Calculated properties

HfSn2 (Fddd) by DFT (r2SCAN) => atomic volume 25.1 Å^3/atom
In₇Ga₂₄IrO₄₈ (P1) by hybrid DFT (HSE06) => atomic volume 11.3 Å^3/atom
CrRuCl6 (R3) by r²SCAN+U+rVV10 => atomic volume 22.1 Å^3/atom
HfFe₆Si₆ (Immm) by DFT (r2SCAN) => atomic volume 12.5 Å^3/atom
RhTe₂ (Pa-3) by r²SCAN+rVV10 => atomic volume 22.6 Å^3/atom [experiment: volume = 22.27 Å³/atom (diffraction)]
Zn₃₀OTe₂₄S₅ (P1) by HSEsol => atomic volume 25.6 Å^3/atom
PtSc16Si15O56 (R-3m) by DFT (r2SCAN) => atomic volume 9.2 Å^3/atom
CoSi₂O₆ (C2) by r²SCAN+U => atomic volume 13.6 Å^3/atom
CsCuTiSeS₂ (Pnma) by r²SCAN+rVV10 => atomic volume 23.4 Å^3/atom
Cd5(SH)S4Br (Pmn21) by HSE06+D3 => atomic volume 22.9 Å^3/atom
orthorhombic perovskite ScCrO₃ by DFT (r2SCAN) => atomic volume 9.9 Å^3/atom
Zr₂Si₂SbSe (P4/nmm) by DFT (r2SCAN) => atomic volume 19.4 Å^3/atom
Ni₈Sn₄AsTe₇ (P6₃mc) by DFT (r2SCAN) => atomic volume 21.0 Å^3/atom
vaterite LuBO₃ (C2/c) by DFT (r2SCAN) => atomic volume 10.5 Å^3/atom [experiment: LuBO3 (R-3c): volume = 11.31 Å³/atom (diffraction)]
CuGa35N36 (P3m1) by DFT (r2SCAN) => atomic volume 11.4 Å^3/atom
Sc8B8N3Cl (P3m1) by DFT (r2SCAN) => atomic volume 11.2 Å^3/atom
CuZn3B6O13 (Cm) by r²SCAN+U => atomic volume 9.0 Å^3/atom
NaAl₅ON₅H (C2/m) by DFT (r2SCAN) => atomic volume 10.5 Å^3/atom
NaSrGeSe (P-42m) by r²SCAN+rVV10 => atomic volume 28.2 Å^3/atom
Ba₇Ca₈Cu(O₂)₁₆ (P1) by PBE0 => atomic volume 14.6 Å^3/atom
SrNiO₂ (Pnma) by DFT (r2SCAN) => atomic volume 14.7 Å^3/atom [experiment: SrNiO2 (Cmcm): volume = 14.34 Å³/atom (diffraction)]
Ba₃SrC₆ (P-1) by r²SCAN+rVV10 => atomic volume 19.5 Å^3/atom
V2Re (P42/mnm) by DFT (r2SCAN) => atomic volume 14.1 Å^3/atom
Ti₁₁Si₅ (Amm2) by DFT (r2SCAN) => atomic volume 15.7 Å^3/atom